Calculated properties

- monoclinic As2 Bi1 Sb3 Y6 (No. 12), (001) biaxial strain, ε = -0.5%: PBEsol volume 27.1 Å³/atom
- tetragonal Co3 V2 Zr1 (No. 123): MACE-MPA-0 (machine-learned potential) volume 13.3 Å³/atom
- cubic Ba1 Cs1 P1 (No. 216): HSE06 volume 41.7 Å³/atom
- monoclinic Cu2 Hg1 S2 Te2 Zr1 (No. 5), under uniaxial strain of -1.5% in the [001] direction: PET-OMat-S (machine-learned potential) volume 25.8 Å³/atom
- Ti2W5 (C2/m): PET-OMat-S (machine-learned potential) volume 16.2 Å³/atom
- rhombohedral Co6 Nb7 (No. 166), pressure: 4 GPa: r²SCAN volume 13.8 Å³/atom
- tetragonal Al1 Na1 Se2 (No. 122), under uniaxial strain of +1.6% in the [110] direction: PET-OMat-S+D3(BJ) (machine-learned potential) volume 25.1 Å³/atom; vs expt.: unstrained Al1 Na1 Se2 (C2/c): volume = 24.88 Å³/atom (diffraction)
- monoclinic Nb2 O12 Y5 (No. 12), (001) biaxial strain, ε = +2%: r²SCAN volume 13.7 Å³/atom
- La2Zr2O7 (Fd-3m): SevenNet-l3i5 (machine-learned potential) volume 14.7 Å³/atom; vs expt.: volume = 14.26 Å³/atom (diffraction)
- tetragonal Co1 Nb1 Se2 (No. 115), (001) biaxial strain, ε = +2.4%: LDA volume 20.2 Å³/atom
- RbIF (I4/mmm): LDA volume 28.0 Å³/atom
- rhombohedral S1 Se6 Sn1 Zn6 (No. 160): r²SCAN+rVV10 volume 24.2 Å³/atom